First-principles data

crystal  symmetry  experiment  method  theoretical smallest direct gap [eV]
M'-YTaO4  P2/c  YTaO4 (C2/c): optical gap = 5.0 eV (single crystal, absorption edge from Tauc plots of polarized transmittance)  HSE06@PBE  6.407